Calculated properties

Calculations on Ti2C in Fd-3m with r2SCAN yield a zero point swelling of 0.52 % of volume, a volume at 300 K of 13.45 Å³/atom, a density at 300 K of 4.44 g/cm³, a static bulk modulus of 147 GPa, a bulk modulus at 0 K of 144 GPa and a bulk modulus at 300 K of 143 GPa.

Calculations on Y5Ni2Bi in I4/mcm, no. 140 with r2SCAN yield a zero point swelling of 0.33 % of volume, a volume at 300 K of 25.40 Å³/atom, a density at 300 K of 6.30 g/cm³, a static bulk modulus of 61 GPa, a bulk modulus at 0 K of 60 GPa and a bulk modulus at 300 K of 58 GPa.

As measured, PdTe (P63/mmc) has a volume of 21.17 Å³/atom (diffraction) and a density of 9.18 g/cm³ (kotulskite, nickeline type). With r2SCAN, we obtain for kotulskite (PdTe) in P63/mmc a zero point swelling of 0.34 % of volume, a volume at 300 K of 22.04 Å³/atom, a density at 300 K of 8.82 g/cm³, a static bulk modulus of 104 GPa, a bulk modulus at 0 K of 103 GPa and a bulk modulus at 300 K of 98 GPa.

As measured, RhO2 (P42/mnm) has a density of 7.2 g/cm³ (tetragonal, 298 K). Calculations on rutile-type RhO2 with r2SCAN yield a zero point swelling of 0.74 % of volume, a volume at 300 K of 10.49 Å³/atom, a density at 300 K of 7.12 g/cm³, a static bulk modulus of 250 GPa, a bulk modulus at 0 K of 244 GPa and a bulk modulus at 300 K of 242 GPa.

Experiment gives Mn3C (Pnma) a density of 7.53 g/cm³ (X-ray). With r2SCAN, we obtain for Mn3C in Pnma, no. 62 a zero point swelling of 0.82 % of volume, a volume at 300 K of 10.88 Å³/atom, a density at 300 K of 6.74 g/cm³, a static bulk modulus of 110 GPa, a bulk modulus at 0 K of 108 GPa and a bulk modulus at 300 K of 106 GPa.

In the lab, Ti3O (P-31c) shows a volume of 13.72 Å³/atom (diffraction). Calculations on Ti3O in P-31c, no. 163 with r2SCAN yield a zero point swelling of 0.59 % of volume, a volume at 300 K of 13.63 Å³/atom, a density at 300 K of 4.86 g/cm³, a static bulk modulus of 165 GPa, a bulk modulus at 0 K of 162 GPa and a bulk modulus at 300 K of 160 GPa.

Measurements on PuB6 (Pm-3m) find a volume of 10.14 Å³/atom (diffraction) and a density of 7.25 g/cm³ (approximate). Calculations on PuB6 in Pm-3m, no. 221 with r2SCAN yield a zero point swelling of 1.03 % of volume, a volume at 300 K of 10.07 Å³/atom, a density at 300 K of 7.28 g/cm³, a static bulk modulus of 170 GPa, a bulk modulus at 0 K of 165 GPa and a bulk modulus at 300 K of 164 GPa.

As measured, La3Se4 (I-43d) has a volume of 26.56 Å³/atom (diffraction). Calculations on La3Se4 in I-43d, no. 220 with r²SCAN+rVV10 yield a zero point swelling of 0.36 % of volume, a volume at 300 K of 26.92 Å³/atom, a density at 300 K of 6.46 g/cm³, a static bulk modulus of 70 GPa, a bulk modulus at 0 K of 69 GPa and a bulk modulus at 300 K of 66 GPa.

When Mo3Te4 (R-3) is measured, the volume is 24.94 Å³/atom (293 K, diffraction). With r2SCAN, we obtain for Mo3Te4 in R-3 a zero point swelling of 0.25 % of volume, a volume at 300 K of 26.65 Å³/atom, a density at 300 K of 7.11 g/cm³, a static bulk modulus of 37 GPa, a bulk modulus at 0 K of 36 GPa and a bulk modulus at 300 K of 35 GPa.

Calculations on Ti4GeSi3 in P21/m, no. 11 with r2SCAN yield a zero point swelling of 0.58 % of volume, a volume at 300 K of 15.19 Å³/atom, a density at 300 K of 4.76 g/cm³, a static bulk modulus of 148 GPa, a bulk modulus at 0 K of 146 GPa and a bulk modulus at 300 K of 143 GPa.

With r²SCAN+rVV10, we obtain for 1T-HfTe2 in P-3m1, no. 164 a zero point swelling of 0.29 % of volume, a volume at 300 K of 31.28 Å³/atom, a density at 300 K of 7.67 g/cm³, a static bulk modulus of 25 GPa, a bulk modulus at 0 K of 24 GPa and a bulk modulus at 300 K of 22 GPa.

With r2SCAN, we obtain for Co2FeSi in Fm-3m, no. 225 a zero point swelling of 0.53 % of volume, a volume at 300 K of 11.08 Å³/atom, a density at 300 K of 7.56 g/cm³, a static bulk modulus of 225 GPa, a bulk modulus at 0 K of 221 GPa and a bulk modulus at 300 K of 218 GPa.

With r2SCAN, we obtain for G-phase Zr6Co7Al16 a zero point swelling of 0.52 % of volume, a volume at 300 K of 15.06 Å³/atom, a density at 300 K of 5.29 g/cm³, a static bulk modulus of 137 GPa, a bulk modulus at 0 K of 135 GPa and a bulk modulus at 300 K of 132 GPa.

In the lab, Pd2B (Pnnm) shows a volume of 12.47 Å³/atom (diffraction) and a density of 9.93 g/cm³ (anti-CaCl2 type, calculated from lattice constants, X-ray). Calculations on Pd2B in Pnnm, no. 58 with r2SCAN yield a zero point swelling of 0.59 % of volume, a volume at 300 K of 12.83 Å³/atom, a density at 300 K of 9.65 g/cm³, a static bulk modulus of 183 GPa, a bulk modulus at 0 K of 178 GPa and a bulk modulus at 300 K of 173 GPa.

With r2SCAN, we obtain for Sr11In7 in Fm-3m, no. 225 a zero point swelling of 0.34 % of volume, a volume at 300 K of 39.91 Å³/atom, a density at 300 K of 4.09 g/cm³, a static bulk modulus of 25 GPa, a bulk modulus at 0 K of 25 GPa and a bulk modulus at 300 K of 24 GPa.

Calculations on Heusler Ni2ZrIn in Fm-3m, no. 225 with r2SCAN yield a zero point swelling of 0.39 % of volume, a volume at 300 K of 15.58 Å³/atom, a density at 300 K of 8.62 g/cm³, a static bulk modulus of 153 GPa, a bulk modulus at 0 K of 151 GPa and a bulk modulus at 300 K of 146 GPa.

When Zr3Au (Pm-3n) is measured, the volume is 20.64 Å³/atom (diffraction). With r2SCAN, we obtain for A15 Zr3Au in Pm-3n, no. 223 a zero point swelling of 0.24 % of volume, a volume at 300 K of 21.07 Å³/atom, a density at 300 K of 9.27 g/cm³, a static bulk modulus of 124 GPa, a bulk modulus at 0 K of 122 GPa and a bulk modulus at 300 K of 120 GPa.

With r2SCAN, we obtain for C14 ScRu2 a zero point swelling of 0.30 % of volume, a volume at 300 K of 16.26 Å³/atom, a density at 300 K of 8.41 g/cm³, a static bulk modulus of 204 GPa, a bulk modulus at 0 K of 202 GPa and a bulk modulus at 300 K of 198 GPa.